Computed values

## AlB2-type titanium diboride
PBEsol+DMFT results
maximum long-time d-shell magnetic moment in the paramagnetic phase: 0.000 μB
largest unscreened (instantaneous) d-shell local moment: 1.552 μB
quasiparticle mass enhancement: 1.084

## zinc dioxide (Pa-3), -1.5% isotropic strain within the (001) plane
HSE results
computed energy gap: 4.4 eV
experimental value: ZnO2 (Pa-3): band gap 4.6 eV (nanostructure, optical absorption)

## Ba3Ti2O7 (Fmm2), uniaxial strain ∥ [010]: -0.75%
HSE results
computed energy gap: 3.9 eV

## In3AlNSb3 (Amm2)
HSE results
remark: without LO-TO splitting
highest-frequency Γ mode without LO–TO splitting: 456 1/cm